Calculated properties

SnGe2N4 (P21/m), (010) face, d_slab = 8.0 Å / LDA / electron affinity 5.72 eV
molybdenum tungsten oxide Mo2WO9 (Cmmm) / LDA+U / theoretical band gap 0.31 eV
SrCaTi2O6 (I-42m), (100) surface, 5.5 Å film / PBE / ionization energy 5.58 eV
BN (P-6m2), sheet, 1 layer / HSE06@PBE / theoretical band gap 5.65 eV; vs measured: BN (P-6m2): optical gap 5.83 eV (film, 1 layer, UV-vis absorption)
ordered GaP0.5As0.5 (P3m1), (11-20) face, d_slab = 7.8 Å / PBEsol / mean distance to the nearest neighbour 2.358 Å / distance between the film's outermost nuclei 6.504 Å / shortest distance between two atoms 2.290 Å
lanthanum aluminum hydride LaAlH6 (R-3m), (11-20) face, d_slab = 16.1 Å / HSE06@PBE / electron affinity 2.69 eV
indium chloride InCl (Cmcm), (001) face, d_slab = 15.8 Å / PBEsol / electron affinity 3.45 eV
rocksalt AgCl (Fm-3m), (001) face, d_slab = 14.0 Å / PBEsol / electron affinity 4.69 eV; vs measured: AgCl (Fm-3m): electron affinity 3 eV
ordered LiTa0.5Nb0.5O3 (Amm2) / PBEsol (remark: doubtful) / mean electron mass 2.55 m_e
zirconium niobium oxide ZrNbO4 (P-4m2) / AM05 (remark: doubtful) / density of states within about 0.4 eV of the Fermi level 0.483 states/eV per atom
ordered Ca3Si0.75Ge0.25O (Pmm2) / rSCAN (remark: doubtful: the gap is so narrow that the bands may be inverted) / mean electron mass 0.08 m_e
BiSbS2I2 (Pmc21) / PBE+D3(BJ) / lattice constant a 4.105 Å / lattice constant b 10.15 Å / lattice constant c 8.449 Å / density 6.120 g/cm³ / mean distance to the nearest neighbour 2.766 Å / mean spacing of the layers 10.15 Å